Simulation summary

[r2SCAN] Ag8Cu (No. 162): real relative permittivity (n² − k²) at 633 nm = -16, imaginary part of the dielectric function at 633 nm = 1.1
[r2SCAN] La2O2(O2) (Amm2): average QTAIM atomic volume of La = 18.7 Å3, average QTAIM atomic volume of O = 13.9 Å3
[r2SCAN] Ag6TeF12 (No. 148): Ag spin moment magnitude (with SOC) = 0.20 μB, net spin moment with SOC = 1.93 μB per formula unit
[r2SCAN] PuO2H (No. 11): shortest O–H bond length = 0.96 Å, shortest Pu–O bond length = 2.35 Å
[HSE06] LiNaB4O7 (No. 43): computed E_gap = 7.9 eV
[r2SCAN] Sc2Rh6C (Fm-3m): color coordinate L* = 78, a* = -4, CIE 1976 b* coordinate = -2, chroma in the CIE L*a*b* colour space = 4
[r2SCAN] TaCo4Pd (F-43m): real relative permittivity (n² − k²) at 633 nm = -5.0, imaginary part of the dielectric function at 633 nm = 23
[r²SCAN+U] HgCuAg2F6 (No. 14): atomic volume = 14 Å^3/atom
[r²SCAN+U] NiLiAsO4 (No. 74): shortest As–O bond length = 1.69 Å, shortest Li–O bond length = 2.06 Å, shortest Ni–O bond length = 2.06 Å
[r²SCAN+rVV10] MgP4O6Cl10 (No. 2): B0 = 10 GPa
[r²SCAN+U] ZnCoO(PO4) (P-1): computed direct band gap = 1.35 eV
[r2SCAN] inverse perovskite BaLiF3: stiffness matrix element C11 = 141 GPa, stiffness matrix element C12 = 49.8 GPa, stiffness matrix element C44 = 51.9 GPa [observed: C11 = 130 GPa, C12 = 46.5 GPa, C44 = 48.7 GPa]